{"formula": "SnP2S6", "sg": "R3", "xc": "HSE06+D3", "E_form [eV/atom]": -0.36}
{"formula": "YVO4", "sg": "I41/amd", "expt.": "highest zone-centre phonon 891 cm⁻¹ (powder, FT-Raman)", "xc": "revPBE+D3", "remark": "without LO-TO splitting", "highest Γ-point phonon frequency [1/cm]": 892}
{"formula": "monoclinic ClInS4Sb2", "sg": "C2/m", "expt.": "band gap 1.8 eV (UV-vis diffuse reflectance)", "xc": "r2SCAN0", "calculated lowest direct bandgap [eV]": 3.06}
{"formula": "wulfenite (PbMoO4)", "sg": "I41/a", "expt.": "highest zone-centre phonon 876 cm⁻¹ (tetragonal wulfenite, powder, Raman spectroscopy)", "xc": "hybrid DFT (HSE06)", "remark": "without LO-TO splitting", "highest Γ-point phonon frequency [1/cm]": 919}
{"formula": "Ba2ZnV2O8", "sg": "P21/c", "expt.": "volume 15.12 Å³/atom (diffraction)", "xc": "B3LYP", "cell volume per atom [Å3/atom]": 16.0}
{"formula": "chromite (Cr2FeO4)", "expt.": "volume 10.50 Å³/atom (diffraction)", "xc": "revTPSS", "cell volume per atom [Å3/atom]": 10.4}
{"formula": "cubic BLi2Pd3", "sg": "P4_332", "expt.": "a = 6.7 Å (polycrystal, electron diffraction)", "xc": "revPBE+D3", "cell parameter a [Å]": 6.668}
{"formula": "monoclinic CsLaO12P4", "sg": "P2_1", "xc": "r2SCAN+rVV10", "cell parameter a [Å]": 7.224, "cell parameter along the b axis [Å]": 9.286, "c-axis lattice parameter [Å]": 8.813, "lattice angle β [deg]": 99.36}
{"formula": "antifluorite K2S", "case": "based on the r²SCAN-rVV10 crystal structure", "xc": "r2SCANh", "calculated band gap [eV]": 3.36}
{"formula": "monoclinic Li2Se4SnZn", "sg": "Pc", "xc": "rev-vdW-DF2", "E_form [eV/atom]": -0.81}
{"formula": "D022 Al3V", "xc": "DFT (r2SCAN)", "cohesive energy [eV/atom]": 4.20}
{"formula": "A15 V3Ga", "sg": "Pm-3n", "xc": "PBE+D3", "site-resolved spin magnetic moment of V [μB]": 0.11}